DFT results

AgAlS2 in P3m1, Ti substituting for Ag, 1 in 9 by HSE06 => calculated widest DOS gap near the Fermi level E<sub>F</sub> 1.444 eV, calculated energy separation between the highest filled and lowest empty states 0.664 eV, net μ<sub>spin</sub> per cell 3 μ_B, maximum local spin moment 1.839 μ_B; vs experimental value: undoped AgAlS2 (I-42d): band gap 3.13 eV (single crystal, room-temperature gap)
AgAu<sub>8</sub> in I4/mmm, (110) surface, 12.2 Å thick film by GGA-PBEsol => γ<sub>surf</sub> 1.2 J/m^2
Ta<sub>4</sub>TiW<sub>5</sub> in P4/mmm, (110) surface, 9.0 Å thick film by GAM => electronic density of states near the Fermi level (within about 0.2 eV) 0.972 states/eV per atom
Al<sub>4</sub>CuPt in C2/m, neutral Pt on the Al site (next to 1 Cu and 3 Pt), 36-atom simulation cell by LDA => electronic density of states near the Fermi level (within about 0.4 eV) 0.357 states/eV per atom
Al<sub>3</sub>V<sub>2</sub> in P4/m by HSE06 => electronic density of states near the Fermi level (within about 0.2 eV) 0.454 states/eV per atom
C<sub>3</sub>N<sub>3</sub>Nb<sub>5</sub>W in P3m1 by HSEsol => electronic density of states near the Fermi level (within about 0.4 eV) 0.293 states/eV per atom
PdZn5 in Amm2, (010) surface, 4.2 Å film by HSE06 => work function Φ 4.1 eV
Cu<sub>6</sub>NiSc<sub>2</sub> in C2/m by HSE06 (remark: doubtful: it includes the strain energy of another functional's geometry) => ΔE<sub>f</sub> -0.2 eV per atom
VSe in Cmcm, Mo substituting for V, 1 in 16 by r²SCAN => cell parameter a 3.841 Å, b 6.360 Å, unit-cell edge length c 6.036 Å, doped-site bond distance d<sub>avg</sub>, averaged over the 6 nearest neighbours 2.647 Å, ΔV<sub>atom</sub>/V<sub>atom</sub> -0.221 %
Cu<sub>3</sub>O<sub>8</sub>P<sub>2</sub> in R3, substitutional Ge impurity at the P site (site 2 of 2), substituted fraction x = 1/4 by HSE06 (remark: not the ground state) => calculated widest DOS gap near the Fermi level E<sub>F</sub> 1.627 eV, calculated energy separation between the highest filled and lowest empty states 1.030 eV, net μ<sub>spin</sub> per cell 3 μ_B, maximum local spin moment 0.746 μ_B
HfTiSb in P4/nmm, neutral Hf vacancy, 24-atom cell by LDA => electronic density of states near the Fermi level (within about 0.4 eV) 0.763 states/eV per atom
YNiSn in P-62m, (10-10) surface, 18.7 Å film by optPBE-vdW => work function Φ 3.5 eV